DFT results

Q: What does BEEF-vdW give for TlSe-type thallium indium ditelluride?
A: The ΔH_f is -0.39 eV/atom.

Q: What does rVV10 give for c-zirconium(IV) nitride in I4̄3d?
A: The ΔH_f is -1.58 eV/atom.

Task: estimate the DFT (LDA) result for beryllium aluminate in Pnma.
Answer: ΔH_f -3.34 eV/atom
Experiment gives it a formation enthalpy of -2301 kJ/mol (298 K, Kubaschewski's thermochemical tables).

Task: estimate the DFT-PBEsol result for Mg₃N₄SiSr in I4₁/a.
Answer: ΔH_f -1.09 eV/atom